When monoclinic PdPt3Te4 (C2/m) is calculated with HSE, the atomic volume is 21.5 Å³ per atom.
When monoclinic SrZnNCl (Cm) is calculated with GGA-PBEsol, the atomic volume is 17.4 Å³ per atom.
As measured, BaTiO3 (P4mm) has a volume of 12.85 Å³/atom (diffraction). When tetragonal BaTiO3 (P4mm) is calculated with GGA-PBEsol, the atomic volume is 12.7 Å³ per atom.
We ran GGA-PBEsol on Cs2RbTlCl4 (I4/mmm) (+2% uniaxial strain along [001]) and found that its atomic volume is 37.9 Å³ per atom.